Calculated properties

PBE predicts that In2Al8P5Sb5 (Cm) (+3% uniaxial strain along [010]) has a hole mass (harmonic mean over directions) of 0.349 m_e, an energy relative to the unstrained cell of 6.108 meV/atom and a uniaxial stress, positive in tension of 2.466 GPa.
PBEsol predicts that K2TaNbO6 (P4/mmm) (+1.2% uniaxial strain along [001]) has a computed smallest direct gap of 1.842 eV.
PET-OMAD-S (machine-learned potential) predicts that Ba2TiSnO6 (Fm-3m) has an energy relative to the Pmm2 order of -10.23 meV/atom.
PBEsol gives VMn (Pm-3m) a density of states at the Fermi level of 0.286 states/eV per atom, a mean Fermi velocity of 5.970 10⁵ m/s, a shear modulus (Hill average) of 129.7 GPa, a Young's modulus (Hill average) of 334.6 GPa, an elastic constant C11 of 534.1 GPa and an elastic constant C12 of 131.2 GPa.
LDA gives Co3In2Te2 (R-3m) a magnetic moment of 0.19 μB per atom.
PBE predicts that Pb2HfZrO6 (Pmm2) (on the lattice of Pb2HfTiO6) has a mean distance to the nearest neighbour of 2.117 Å and a mean distance from the Zr site to its 5 nearest neighbours of 2.038 Å.
rSCAN gives a sheet of WMoSe4 an electron affinity of 3.78 eV.
PBEsol predicts that α-cristobalite silicon dioxide (+2% uniaxial strain along [110], other dimensions held) has a mean distance to the nearest neighbour of 1.620 Å, a shortest distance from Si to its first shell of neighbours of 1.620 Å and a longest distance from Si to its first shell of neighbours of 1.620 Å.
MACE-MPA-0 (machine-learned potential) gives KBiHf2O6 (P4/mmm) a shear modulus (Hill average) of 64.68 GPa, a Young's modulus (Hill average) of 171.8 GPa, an elastic constant C11 of 289.3 GPa, an elastic constant C12 of 88.78 GPa, an elastic constant C13 of 103.0 GPa and an elastic constant C33 of 341.0 GPa.
EAM (force field) predicts that Fe4CoPdNi2 (Amm2) (+4.5% biaxial strain in the (001) plane) (remark: doubtful: this method may have relaxed the cell to another structure than the given one) has a volume of 12.2 Å³ per atom.
PET-MAD-S 1.6+D3(BJ) (machine-learned potential) predicts that Li2PNbS6 (R3) (-1% uniaxial strain along [1-100]) has a volume of 20.7 Å³ per atom.
PBE predicts that CdMnTe2 (Cm) has a volume of 33.9 Å³ per atom.
vdW-DF-C09 predicts that Li6NbAsO8 (P2) (+1% uniaxial strain along [010]) has an electron effective mass of 1.32 electron masses.
LDA gives Sn2S3Se (Imm2) (+2.4% uniaxial strain along [100], other dimensions held) a computed band gap of 0.77 eV.
PBE gives Fe6PbCSn3 (P6_3/mmc) a largest spin moment on one atom of 1.940 μB.
PBE predicts that ZrTa2C3 (C2/m) has a volume of 11.7 Å³ per atom.
TPSS predicts that HfPtSe3Te (P3m1) (+2% biaxial strain in the (0001) plane) has a density of states within about 0.2 eV of the Fermi level of 0.201 states/eV per atom.
EAM (force field) gives CoNi4Al5 (P4/mmm) (+1% uniaxial strain along [100], other dimensions held) an energy relative to the unstrained cell of 0.710 meV/atom and a uniaxial stress, positive in tension of 1.976 GPa.
SevenNet-l3i5 (machine-learned potential) gives V3Mn3Sn2 (Amm2) (+1.6% biaxial strain in the (001) plane) a volume of 14.8 Å³ per atom.
revPBE gives a free-standing 2D crystal of BiSb3Se6 (+0.75% biaxial strain in its plane) an electron affinity of 4.85 eV.
PBE predicts that Ti2AlC MAX phase (P6_3/mmc) has a volume of 14.0 Å³ per atom.
PBE gives W7Mo (P-4m2) a volume of 16.3 Å³ per atom.
PBEsol predicts that Hf2CN (C2/m) (-3% uniaxial strain along [100]) has a volume of 11.6 Å³ per atom.
PBEsol gives TiZrO4 (R-3m) (at 10 GPa) a computed smallest direct gap of 1.865 eV. Experiment gives TiZrO4 (alloy, Pbcn) at ambient pressure a band gap of 3.65 eV (diffuse reflectance at room temperature).